Relaxed structures from a DFT study of InGaZnO4 (R3m) with Sn on 11.1% of the Zn sites (1.4×10²¹ cm⁻³); crystal with Ga and Zn in separate layers, periodic array of neutral dopants, at the undoped r2SCAN lattice

They can include metastable forms, forms that only their symmetry keeps from distorting, and reference structures, such as a clean host or a free molecule. Many lattices were held, and may come from another functional.

A doped cell (9 Ga, 9 In, 36 O, 1 Sn and 8 Zn atoms), relaxed in r2SCAN on the undoped crystal's lattice:
63
Lattice="-4.966 8.6013 0 9.932 0 0 4.966 -0.9557 -8.5883" pbc="T T T"
Zn 9.932 1.917 -8.577
O 4.966 0.969 -8.037
O 8.274 0.962 -8.032
O 11.59 0.962 -8.032
O 3.203 3.779 -7.993
O 6.729 3.779 -7.993
O 9.932 3.839 -8.03
O 1.651 6.703 -8.029
O 8.281 6.703 -8.029
O 4.966 6.774 -8.014
O 4.966 4.783 -6.202
Ga 4.966 0.971 -6.061
Ga 8.279 0.964 -6.056
Ga 11.585 0.964 -6.056
O 3.309 1.909 -6.065
O 6.623 1.909 -6.065
O 9.932 1.916 -6.104
Ga 9.932 3.828 -6.066
Ga 1.659 6.709 -6.063
Ga 8.273 6.709 -6.063
O 0 7.665 -6.065
O 3.316 7.66 -6.082
O 6.616 7.66 -6.082
Ga 3.281 3.809 -6.008
Ga 6.651 3.809 -6.008
O 1.65 4.796 -6.039
O 8.282 4.796 -6.039
Ga 4.966 6.727 -6.003
O 1.651 0.97 -4.105
O 4.966 0.996 -4.108
O 8.281 0.97 -4.105
O 0 3.801 -4.126
O 3.355 3.834 -4.099
O 6.577 3.834 -4.099
O -1.68 6.721 -4.124
O 1.68 6.721 -4.124
O 4.966 6.673 -4.091
In 1.673 4.783 -3.119
In 8.259 4.783 -3.119
In 0 7.688 -3.116
In 3.31 1.918 -3.02
In 6.622 1.918 -3.02
In 9.932 1.919 -3.032
In 4.966 4.789 -2.965
In 3.311 7.663 -3.033
In 6.621 7.663 -3.033
O 0 5.756 -2.117
O 3.317 0.006 -1.985
O 6.615 0.006 -1.985
O 9.932 0.006 -1.972
O 1.658 2.894 -1.994
O 4.966 2.871 -1.955
O 8.273 2.894 -1.994
O 3.292 5.747 -1.981
O 6.64 5.747 -1.981
Zn 0 0.016 -0.007
Zn 3.278 0.039 -0.027
Zn 6.654 0.039 -0.027
Zn 1.668 2.827 -0.036
Zn 8.264 2.827 -0.036
Sn 0 5.719 -0.016
Zn 3.358 5.768 -0.027
Zn 6.574 5.768 -0.027
